When YNbO4 (C2/c) is measured, the volume is 12.36 Å³/atom (diffraction). According to r2SCAN+D3(BJ), YNbO₄ (P2/c) has a volume of 12 Å3/atom.